Crystal	Symmetry	Case	Theory	Remark	Result	measured
In5GaN6	P2	neutral H interstitial (H_i), 24-atom supercell, elemental reference states	HSE06	doubtful: it includes the strain energy of another functional's geometry	formation energy 1.17 eV	-
Cd2HgS2Se	Imm2	-	GGA-PBEsol	without LO-TO splitting	highest zone-center phonon frequency 271 cm-1	-
Bi2OS2	P4/nmm	P dopant on a S site (P_S) (1-fold site), 5% P substitution	HSE06+D3(BJ)	doubtful	calculated widest gap near the Fermi level 0.573 eV	undoped Bi2OS2 (tetragonal layered, CeOBiS2 type, P4/nmm): band gap = 0.99 eV (powder, diffuse reflectance)
H-phase Ti2AlC	-	Se dopant on a C site (Se_C), substituted fraction x = 1/8	BEEF-vdW	-	density of states within about 0.4 eV of the Fermi level 0.468 states/eV per atom	-
Tl2HfSe3 (010)	P21/m	slab thickness = 4.0 Å	r²SCAN	-	calculated smallest direct gap 2.310 eV	-
AgAlO2	P63/mmc	-	GGA-PBEsol	-	mean electron effective mass 0.50 m_e	-
La3Rh2CuIn3	P31m	neutral La-on-In antisite, 27-atom cell	r²SCAN+rVV10	-	density of states within about 0.4 eV of the Fermi level 0.602 states/eV per atom	-
CaIr2Zn4 (101)	I4/mmm	slab thickness = 12.3 Å	r²SCAN+SOC	doubtful: it includes the strain energy of another functional's geometry	surface energy 1.55 J/m2	-
dihafnium selenide	-	(0001)-oriented film, ~12 Å thick, outermost Hf replaced by Ti	GGA-PBEsol	-	mean distance to the nearest neighbour 2.596 Å; height between the outermost atoms 9.306 Å; distance from a replaced site to the nearest atom of the rest of the film 2.532 Å	-
cupric oxide	P42/mmc	-	PBEsol+DMFT	-	largest lasting moment of a d shell in the paramagnet 0.830 μB; largest instantaneous moment of a d shell 0.936 μB	-
Ta2Sn (001)	I4/mmm	slab thickness = 9.0 Å	r²SCAN	-	density of states within about 0.2 eV of the Fermi level 0.796 states/eV per atom	-
barium disilicide (001)	P4332	slab thickness = 15.0 Å	LDA	doubtful: it includes the strain energy of another functional's geometry	surface energy 0.90 J/m2	-